GGA-PBEsol predicts that CsFeO2 [P213] has a bulk modulus K of 64 GPa.

r²SCAN predicts that a Pd$_{16}$Hf$_6$Si$_7$(3 3 1) slab [#225] has a surface energy per unit area of 1.85 J m-2.

r²SCAN+rVV10 gives In2AlN3 [Cmc21] a ρ of 6.12 g/cc, a decomposition energy (negative if stable) of 8 meV atom⁻¹ and an atomization energy per atom of 4.56 eV atom⁻¹.

r²SCAN gives Ni$_2$ThSi$_2$ [#139] an E$_f$ of -0.86 eV atom⁻¹.

r²SCAN+rVV10 gives KSb$_5$S$_8$ [#7] an E$_f$ of -0.49 eV atom⁻¹.

r²SCAN gives NaAgAu2Ti2O6 [C2/m] a theoretical VBM–CBM gap of 1.22 eV.

In the lab, SnF2 (P212121) shows a volume of 18.11 Å³/atom (diffraction). r²SCAN gives β-SnF2 [P212121] a V/N of 18.3 Å³/atom.

r²SCAN+rVV10 gives SnBiSe$_3$ [#11] an elastic shear modulus of 12 GPa and a Young's modulus of 33 GPa.

r²SCAN predicts that a Sn$_4$ZnPt$_5$Pd$_4$Sc$_5$(3 1 2) slab [#82] has a surface energy per unit area of 1.24 J m-2.

r²SCAN gives a Va$_{O}^{×}$ center in Nb$_8$Mn$_3$O$_{16}$ [#53] (under oxygen-rich conditions) an E$_f$ of 5.41 eV.

r²SCAN+DMFT at 600 K with a fixed double counting, paramagnetic predicts that FeMnSi [#189] (double counting: fixed, kelvin: 600) has an E$_g$ (DMFT, paramagnetic) of 0.0 eV, a largest long-time local moment (z component, paramagnetic DMFT) of 2.52 μ_B and a largest single-axis instantaneous local moment from dynamical mean-field theory of 2.93 μ_B.

Measurements on HgTe (F-43m) find a volume of 33.70 Å³/atom (diffraction). HSE06+D3 gives mercury telluride [#154] a V/N of 29.2 Å³/atom.

r²SCAN gives an Al$_4$Co$_3$(0001) slab [#166] a WF of 4.59 eV.

r²SCAN+rVV10 predicts that Li3ScO3 [R-3] has an elastic shear modulus of 79 GPa and a Young's modulus of 193 GPa.

r²SCAN+U predicts that Al$_2$NdCeO$_6$ [#155] has an E$_f$ of -3.68 eV atom⁻¹.

In experiments on NaNbO3 (Pbcm), the smallest direct gap is 4.45 eV (295 K, spectroscopic ellipsometry) and the band gap is 3.4 eV (approximate typical value). In experiments on NaNbO3 (perovskite type), the density is 4.556 g/cm³ (X-ray cell volume). HSE06+D3 gives NaNbO3 [P212121] a theoretical E$_g$ (direct) of 3.79 eV, a theoretical fundamental gap including spin–orbit effects of 3.78 eV, a ρ of 4.78 g/cc and a decomposition energy (negative if stable) of -49 meV atom⁻¹.

r²SCAN gives Pd2GaSi [P21] an E$_f$ of -0.51 eV atom⁻¹.

r²SCAN gives Be$_{13}$Ba [#174] an elongation of the equilibrium morphology of 1, a particle flatness (Wulff model) of 1.97, a Wulff area fraction of the main facet family of 46 %, a ⟨γ⟩_Wulff of 1.22 J m-2, a 5 nm particle formation energy of 0.189 eV atom⁻¹ and a sphericity (Wulff construction) of 0.86.

r²SCAN predicts that Pd$_3$LaO$_4$ [#223] has a V/N of 12.9 Å³/atom.

r²SCAN gives the (001) surface of TiNiCu2 [I4/mmm] (no spin) a surface energy per unit area of 2.05 J m-2.

r²SCAN+rVV10 predicts that SnCaRb$_2$O$_4$ [#58] has a magnetic moment per atom of 0.00 μB/atom.

r²SCAN predicts that a ZnCu$_3$Ni$_9$V$_3$(0 0 1) slab [#11] (spin-restricted) has a surface energy per unit area of 1.47 J m-2.

r²SCAN predicts that an alpha-ThSi2-type lanthanum disilicide(1 0 5) slab has a surface energy per unit area of 0.75 J m-2.

Experimentally, K2AlF5 (K2AlF5-3, orthorhombic Pbcn) has a density of 2.97 g/cm³ (single crystal, 293 K, X-ray density, single-crystal X-ray diffraction). r²SCAN gives potassium pentafluoroaluminate [#123] a ρ of 2.59 g/cc, a decomposition energy (negative if stable) of 10 meV atom⁻¹ and an atomization energy per atom of 4.73 eV atom⁻¹.

r²SCAN+rVV10 predicts that a CdInO$_3$H$_2$F(1 0 0) slab [#8] (remark: may be polar) has a surface energy per unit area of 0.55 J m-2.

r²SCAN gives Hf3ReSi3 [Cmcm] a ρ of 11.48 g/cc, a decomposition energy (negative if stable) of 70 meV atom⁻¹, an atomization energy per atom of 6.58 eV atom⁻¹ and a D(E$_F$) of 0.37 per eV per atom.

r²SCAN predicts that Nb$_5$KO$_{13}$ [#69] (spin-restricted) has an E$_f$ of -2.81 eV atom⁻¹.

r²SCAN predicts that the (11-20) surface of Sc3TiAs4 [R-3m] (remark: on (11−20), next to As, Sc and Ti) has a ΔE‡_diss(H$_2$*, r²SCAN) of 0.25 eV, a r2SCAN TS energy for H$_2$ dissociation relative to the gas-phase molecule and clean surface of -0.04 eV and a dissociative chemisorption energy of H$_2$ with fragments on neighbouring sites at the r²SCAN level of -0.25 eV.

r²SCAN predicts that a TiSi$_2$O$_6$(2 1 0) slab [#61] has a VBM depth below vacuum of 7.86 eV.

G0W0 with spin-orbit coupling gives GaSe$_2$ [#2] a theoretical VBM–CBM gap of 1.82 eV.

the study of a defect (r²SCAN+rVV10, along one configuration coordinate) gives Ga on Sn's site in PtSnSbS4Cl3 [P-1] an acceptor-related photoluminescence bandwidth (room temperature) of 0.36 eV and a Huang–Rhys parameter S of the defect center of 17.1.

r²SCAN+U predicts that Ni$_2$MgO$_4$ [#91] has a theoretical VBM–CBM gap of 0.69 eV.